Simulation summary

crystal; space group; system; theory; remark; result; experiment
Ni6Cu2Sn4BiSb; P1; -; N12; -; electronic density of states near the Fermi level (within about 0.4 eV) 0.465 states/eV per atom; -
Pd4In3; R-3; under uniaxial strain of +0.75% in the [1-100] direction; HSE12s; -; electronic density of states near the Fermi level (within about 0.4 eV) 0.283 states/eV per atom; -
Ga2SbPAs2; P3m1; on the lattice of Ga2AlPAs2; GGA-PBEsol; -; electronic density of states near the Fermi level (within about 0.4 eV) 0.240 states/eV per atom; -
CuAuLi8; I4_1/a; biaxial ε_∥ = +0.5%, (001) plane; LDA+SOC; -; "electronic density of states near the Fermi level (within about 0.4 eV) 0.356 states/eV per atom; strain-induced change in total energy 0.135 meV per atom; mean biaxial stress (tension positive) 0.213 GPa"; -
HfTiPt9In; I4/mmm; at 8 GPa; optPBE-vdW; -; electronic density of states near the Fermi level (within about 0.4 eV) 0.422 states/eV per atom; -
MnNi5Al; P4/mmm; -; r²SCAN; not the ground state; "electronic density of states near the Fermi level (within about 0.4 eV) 0.932 states/eV per atom; spin polarization ratio near the Fermi energy -21.63 %; highest spin magnetic moment among all atomic sites 3.602 μ_B"; -
Co8Fe4GaSi3; Pm-3m; -; r²SCAN; -; "electronic density of states near the Fermi level (within about 0.4 eV) 0.229 states/eV per atom; spin polarization ratio near the Fermi energy 43.61 %; highest spin magnetic moment among all atomic sites 3.062 μ_B"; -
V2WN3; P3; +2% biaxial strain in the (0001) plane; r²SCAN; -; "electronic density of states near the Fermi level (within about 0.4 eV) 0.639 states/eV per atom; strain-induced change in total energy 15.46 meV per atom; mean biaxial stress (tension positive) 12.51 GPa"; -
HfZr3STe7; P3m1; -; r²SCAN; -; electronic density of states near the Fermi level (within about 0.4 eV) 0.252 states/eV per atom; -
Hf2V2SSe7; P3m1; -; rev-vdW-DF2; doubtful: the cell isn't fully relaxed; "electronic density of states near the Fermi level (within about 0.4 eV) 0.436 states/eV per atom; spin polarization ratio near the Fermi energy -15.19 %; highest spin magnetic moment among all atomic sites 0.972 μ_B"; -
Nb7Pt; R-3m; -; vdW-DF2; -; electronic density of states near the Fermi level (within about 0.4 eV) 0.860 states/eV per atom; -
LuCu6O8; Fm-3m; -; SCAN; -; electronic density of states near the Fermi level (within about 0.4 eV) 0.431 states/eV per atom; -
In5GaTe8; I-4; -; r²SCAN; -; electronic density of states near the Fermi level (within about 0.4 eV) 0.288 states/eV per atom; -
CaCoGe; Pnma; at 6 GPa; HSE06; -; "electronic density of states near the Fermi level (within about 0.4 eV) 0.440 states/eV per atom; shear modulus (VRH average) 55.88 GPa; Hill Young's modulus E_H 144.3 GPa; relative enthalpy ΔH vs. the P4/nmm polymorph 111.6 meV per atom; Poisson's ratio (Hill) 0.291; longitudinal sound velocity v_l (polycrystalline) 5.684 km/s"; -
La6HfSc2; C2/m; ordered, space group C2/m, 67% unlike pairs; r²SCAN; -; electronic density of states near the Fermi level (within about 0.4 eV) 1.242 states/eV per atom; -
CaZrN2; P4/mmm; ordered, space group P2/m, 67% unlike pairs; r²SCAN; -; "electronic density of states near the Fermi level (within about 0.4 eV) 0.140 states/eV per atom; energy difference ΔE with respect to the R-3m ordered configuration 264.4 meV per atom"; -
C4N5S3; P-1; biaxial ε_∥ = -1%, (100) plane; LDA; -; electronic density of states near the Fermi level (within about 0.4 eV) 0.188 states/eV per atom; -
Sn2TiPtSe8; P2/m; at 2 GPa; N12; -; electronic density of states near the Fermi level (within about 0.4 eV) 0.283 states/eV per atom; -
WRuIr2O8; Cmm2; under uniaxial strain of +3% in the [100] direction; LDA; -; electronic density of states near the Fermi level (within about 0.4 eV) 0.496 states/eV per atom; -
Ir3PtCu2Al10; Amm2; -; GGA-PBEsol; -; electronic density of states near the Fermi level (within about 0.4 eV) 0.287 states/eV per atom; -
SrLa3Mg4; P4/mmm; -; HSE06; -; electronic density of states near the Fermi level (within about 0.4 eV) 0.883 states/eV per atom; -
oxyvanite (trivanadium pentoxide); -; at 7.5 GPa; GAM; -; "electronic density of states near the Fermi level (within about 0.4 eV) 0.606 states/eV per atom; spin polarization ratio near the Fermi energy 99.59 %; highest spin magnetic moment among all atomic sites 1.806 μ_B"; V3O5 (P2/c) at ambient pressure: ordered moment 1.05 μB (for V, 1.5 K, neutron powder diffraction)
Hf4Pd2AgAu5; I4mm; ordered, space group I4mm, 10% unlike pairs; GGA-PBEsol; -; "electronic density of states near the Fermi level (within about 0.4 eV) 0.340 states/eV per atom; E − E(I4mm order, 40% unlike pairs) 5.925 meV per atom"; -
Pt5Al6; Immm; on the lattice of Ni5Al6; r²SCAN; doubtful: the average over energy may be far from the value at the Fermi level itself, and can even change the other way; electronic density of states near the Fermi level (within about 0.4 eV) 0.283 states/eV per atom; -